NbNiAl2 (space group I-4m2), (100) surface, 5.7 Å film | DFT (PBE) (remark: doubtful: it includes the strain energy of another functional's geometry) | surface formation energy: 1.9 J/m2
ordered Ge0.25Si0.75 (space group P3m1), neutral missing Si atom (site 9 of 9), simulation box of 36 atoms | DFT (PBE) | calculated energy gap between occupied and unoccupied states: 0.000 eV
AgTlI2 (space group I4/mcm) | DFT (PBEsol) | E_form: -0.6 eV per atom
InAl5P6 (space group P3m1), neutral missing P atom (site 5 of 6), pure-element reservoirs, 48-atom supercell | MACE-MPA-0 (machine-learned potential) | formation energy: 3.6 eV
PdSeS (space group P21/c) | DFT (PBE) (remark: doubtful: it relaxed to a cell whose proportions differ from the given one's by over 8%) | mean atomic volume: 23 Å3/atom
Mg2CdZnS4 (space group R-3m), Cl atom occupying a S lattice site (next to 3 Cd and 3 Mg), 25% Cl doping | revPBE | calculated energy gap between occupied and unoccupied states: 0.000 eV
Ni2SeS (space group P-6m2), (11-20) surface, 5.4 Å film | DFT (PBE) | mean nearest-neighbour (NN) spacing: 2.286 angstrom | film thickness measured between the outermost atomic centers: 3.719 angstrom | minimum atomic pair distance r_min: 2.250 angstrom
GaAl5(100) surface (space group C2/m), 6.0 Å thin film | PET-OMAD-S (machine-learned potential) | surface formation energy: 1.1 J/m2
ordered Sn0.2Si0.8C (space group Imm2) | DFT (LDA) | me*: 0.30 m_e
TiMoGe2Si2 (space group C2) | DFT (PBEsol) | density of electronic states g(E) within roughly 0.4 eV on either side of the Fermi level: 0.419 states/eV per atom
PtCoCu4Ni2 (space group P4/mmm) | DFT (PBE) | total magnetic moment per atom: 0.3 μB/atom
SiGe (space group Imm2), As substituting for Ge, under -1% of biaxial strain in the (001) plane ({100} on the underlying tetragonal axes), 1 in 16 | GFN1-xTB (tight binding) | calculated energy gap between occupied and unoccupied states: 0.000 eV
1T-hafnium disulphide (space group P-3m1), free-standing 2D crystal, number of layers: 2 | PBE0@PBE | conduction band minimum below the vacuum level: 4.5 eV
hcp iridium (space group P6_3/mmc) | DFT (PBEsol) | density of electronic states g(E) within roughly 0.4 eV on either side of the Fermi level: 1.164 states/eV per atom
wurtzite gallium(III) phosphide(10-10) surface (space group P6_3mc), 13.5 Å thin film | PBE0@PBE | calculated min. direct gap: 2.903 eV [observed: GaP (P63mc): band gap = 2.19 eV (nanostructure, film, 10 K, photoluminescence excitation)]
PaPt3 (space group P6_3/mmc) | DFT (r2SCAN) | density of electronic states g(E) within roughly 0.2 eV on either side of the Fermi level: 0.419 states/eV per atom
ordered Ta0.5Nb0.5C (space group P3) | DFT (PBEsol) | density of electronic states g(E) within roughly 0.4 eV on either side of the Fermi level: 0.536 states/eV per atom
TiPdAlAs (space group Pmn21), (100) surface, 3.6 Å film | DFT (LDA) | density of electronic states g(E) within roughly 0.2 eV on either side of the Fermi level: 0.785 states/eV per atom
alpha-sodium trioxovanadate(V), (001) slab, 8.3 Å thin film | DFT (PBEsol) | E_vac − E_VBM: 6.9 eV
Sc2AlN3 (space group P2/m) | DFT (PBE) | unit-cell parameter a: 5.393 angstrom | unit-cell parameter b: 3.103 angstrom | unit-cell edge length c: 7.598 angstrom
BiSb3Se5S (space group Pm) | DFT (LDA) | calculated energy gap: 0.2 eV
Na14Mn2O9 (space group P-3) | HSE03 (remark: doubtful) | calculated largest energy gap near the Fermi level: 1.508 eV
In2SeS (space group Pm), sheet, 1 layer | r2SCAN+D3(BJ) | E_form: -0.7 eV per atom
Ba3Sr2Ta2Nb2O15 (space group P3m1) | vdW-DF (remark: doubtful: it includes the strain energy of another functional's geometry) | energy relative to the composition-weighted average of Ba5Ta2Nb2O15 and Sr5Ta2Nb2O15 in their P-3m1 forms: 9.688 meV per atom
HfSn2Te3Se3, free-standing 2D crystal | DFT (PBEsol) (remark: doubtful) | electron work function: 5.4 eV
WNi4 (space group I4/m) | DFT (PBE) | E_form: -0.1 eV per atom
ordered W0.5Mo0.5Se2 (space group Pm), free-standing 2D crystal, 1 layer thick | SevenNet-0+D3(BJ) (machine-learned potential) | E_form: -0.6 eV per atom
WRuO4, slab cut parallel to the (010) plane, ~14 Å slab cut parallel to {110} of the tetragonal parent structure, with Se occupying the outermost O sites | DFT (PBEsol) | density of electronic states g(E) within roughly 0.2 eV on either side of the Fermi level: 0.461 states/eV per atom
LuGa3O6 (space group Cm) | MACE-MPA-0+D3(BJ) (machine-learned potential) | E_form: -2.5 eV per atom
ordered Na0.5Li0.5Cl(11-20) surface (space group R-3m), 11.3 Å thin film | PET-OMAD-S (machine-learned potential) | surface formation energy: 0.3 J/m2
PtPdSi2(100) surface (space group Pmn2_1), 3.5 Å thin film | DFT (LDA) | density of electronic states g(E) within roughly 0.2 eV on either side of the Fermi level: 0.650 states/eV per atom
AlH3 (space group Pnnm), (010) surface, 11.0 Å film | DFT (r2SCAN) | conduction band minimum below the vacuum level: 3.1 eV